formula; space group; functional; result; measured
Co2Sc; Fd-3m; r²SCAN+D3; volume 13.4 Å^3/atom; volume 13.63 Å³/atom (diffraction)
wolframite-type MgWO4; P2/c; HSEsol; high-frequency dielectric constant 3.94; -
rock-salt EuS; Fm-3m; PBE+D3; Eu spin moment 6.69 μ_B; -
MgCu2-type Al2Ce; -; r²SCAN+D4; net magnetic moment μ 0.36 Bohr magnetons per atom; -
hexagonal GaS; -; r²SCAN+rVV10; formation energy -0.77 eV/atom; formation enthalpy -46.4 kcal/mol (298 K, combustion calorimetry)
sursassite Al3H3Mn2O14Si3; -; optB88-vdW; "effective isotropic shear modulus μ 77.3 GPa; effective isotropic Young modulus Y 195 GPa; Poisson's ratio (polycrystalline average) 0.262; C11 219 GPa; C12 89.1 GPa; C13 83.5 GPa"; -
karrooite (MgTi2O5); Cmcm; rev-vdW-DF2; formation energy -3.17 eV/atom; formation enthalpy -2509 kJ/mol (298 K, NIST-JANAF thermochemical tables)
AsCeRh; Pnma; revPBE; "C33 189 GPa; C44 26.6 GPa; C66 33.8 GPa"; -
ClMoNa3O4; P4/nmm; revTPSS; formation energy -1.99 eV/atom; -
alpha-O2Te; -; revPBE+D3; "lattice parameter along the a axis 4.838 Å; unit-cell parameter c 7.546 Å"; a = 4.81, c = 7.613 Å (paratellurite, tetragonal)
rock-salt SbY; Fm-3m; DFT (PBEsol); lattice parameter along the a axis 6.117 Å; a = 6.165 Å (single crystal, 293 K, single-crystal X-ray diffraction)
L12 AuCu3; -; r²SCAN+D3; compression modulus 173 GPa; bulk modulus 152 GPa
α-Bi2O2(SeO3); Aem2; HSE06+D3; volume 15.5 Å^3/atom; volume 15.91 Å³/atom (293 K, diffraction)
NaCl-type HLi; -; vdW-DF-cx; lattice parameter along the a axis 4.042 Å; a = 4.08 Å (NaCl type, 298 K)
CsGdCdSe3; Cmcm; r²SCAN+D3; Gd spin moment 6.99 μ_B; -
LaP12Ru4; Im-3; HSEsol; compression modulus 196 GPa; bulk modulus 172 GPa (powder, high-pressure synchrotron XRD)